First-principles data

crystal  space group  system  theory  remark  result  experiment
CuAu-I ordered InGaAs2  P-4m2  +0.8% biaxial strain in the (001) plane  DFT (LDA)  -  volume per atom 25 Å³/atom  -
InAlN2  Cm  +1.2% biaxial strain in the (100) plane  HSE06@PBE  -  computed Eg (direct) 2.164 eV  Al0.5In0.5N (alloy, wurtzite, P63mc): optical gap 2.56 eV (film, sputtered on sapphire, degenerate n-type 10^20-10^21 cm-3, Burstein-Moss shifted)
aluminium phosphide  #166  on the lattice of GaP  PBE0@PBE  -  computed energy gap 1.8 eV  unstrained AlP (F-43m): band gap 2.45 eV (300 K, indirect absorption edge)
NaTiO2  #166  -  r2SCAN+rVV10  -  net spin moment 0.2 Bohr magnetons per atom  -
In3GaAs4  R3m  +1.2% uniaxial strain along [0001]  rev-vdW-DF2  -  total energy per atom referenced to zero strain 0.996 meV/atom; σ (uniaxial, tension positive) 1.026 GPa  -
wurtzite SiGe  #186  -3.6% uniaxial strain along [0001]  HSE03  -  computed energy gap 0.5 eV  Si0.5Ge0.5 (alloy, amorphous): optical gap 1.45 eV (film, hydrogenated a-Si,Ge:H, about 50 at.% Ge, glow discharge, Tauc plot)
Nb3MoCo12  P4/mmm  +2% biaxial strain in the (001) plane  DFT (LDA)  -  computed energy gap 0.0 eV  -
LuRu3B2  #191  +1.5% biaxial strain in the (0001) plane  WC  -  average DOS within approximately ±0.2 eV of the Fermi level 0.641 states/eV per atom  -
SnPbSe2  #129  -  DFT (r2SCAN)  -  volume per atom 28 Å³/atom  -
CaMn2Sb2  #164  -2.4% biaxial strain in the (0001) plane, other dimensions held  DFT-PBEsol  -  mean nearest-neighbor separation 2.672 angstrom; distance from antimony to the closest atom in its first coordination shell 2.566 angstrom; maximum first-shell Sb–neighbour separation r_max 2.658 angstrom  -
HfZr4N5  #87  -1.5% uniaxial strain along [001]  DFT-PBEsol  -  unit-cell parameter a 7.201 angstrom; lattice constant c 4.469 angstrom; theoretical density 8.791 g/cm³; mean nearest-neighbor separation 2.235 angstrom; distance from nitrogen to the closest atom in its first coordination shell 2.235 angstrom; maximum first-shell N–neighbour separation r_max 2.304 angstrom  -
Fe2Ni4GeSi  #123  -  DFT (LDA)  -  net spin moment 0.6 Bohr magnetons per atom  -
Li4AgCl5  #139  -  DFT-PBEsol  doubtful: it includes the strain energy of another functional's geometry  formation energy per atom -1.6 eV per atom  -
L12 Cu3Au  #221  on the lattice of Co3Au  DFT (LDA)  -  average DOS within approximately ±0.2 eV of the Fermi level 0.262 states/eV per atom; average band velocity magnitude at EF 8.718 10⁵ m/s  -
tantalum dioxide  #205  -  DFT (r2SCAN)  -  volume per atom 11 Å³/atom  TaO2 (I41/a): volume 11.31 Å³/atom (diffraction)
RuFe2Pt  P4/mmm  +1% biaxial strain in the (001) plane, other dimensions held  DFT-PBEsol  -  mean nearest-neighbor separation 2.609 angstrom; distance from iron to the closest atom in its first coordination shell 2.609 angstrom; maximum first-shell Fe–neighbour separation r_max 2.734 angstrom  -
Mg2SSe  #156  -  HSE06@PBE  -  computed energy gap 3.7 eV  -
cubic hafnium dioxide  -  -  DFT (LDA)  doubtful: it includes the strain energy of another functional's geometry  formation energy per atom -3.9 eV per atom  HfO2 (monoclinic, P21/c): formation enthalpy -1144.7 kJ/mol (298 K)
TiWRu2  P4/mmm  -  DFT (r2SCAN)  -  volume per atom 15 Å³/atom  -
In3AlO6  #146  +2.4% biaxial strain in the (0001) plane, other dimensions held  DFT-PBE  doubtful  hole effective mass (harmonic mean over directions) 1.867 mₑ; total energy per atom referenced to zero strain 16.88 meV/atom  -
Pb2HfZrO6  P4/mmm  at 6 GPa  HSE06@PBE  -  computed energy gap 3.5 eV  -
gallium antimonide  -  -  DFT (LDA)  -  volume per atom 28 Å³/atom  -
WPt3  #139  -1.5% biaxial strain in the (001) plane  DFT-PBE  -  unit-cell parameter a 3.860 angstrom; lattice constant c 8.220 angstrom; theoretical density 20.85 g/cm³; mean nearest-neighbor separation 2.730 angstrom; distance from tungsten to the closest atom in its first coordination shell 2.730 angstrom; maximum first-shell W–neighbour separation r_max 2.819 angstrom  -
K4CuAs2  R-3m  -  DFT-PBEsol  -  spin polarisation near the Fermi level -32.57 %; largest local magnetic moment (spin contribution) 0.156 Bohr magnetons  -